formula & space group & system & lab value & theory & calculated E$_{gap}$ [eV] \\
\hline
Lu$_4$Ba$_3$O$_9$ & R3 & (10$\bar{1}$0) in-plane biaxial strain of +2.4%, no out-of-plane cell relaxation & unstrained Lu4Ba3O9 (R3): band gap = 5.64 eV (powder, diffuse reflectance) & HSE & 4.81 \\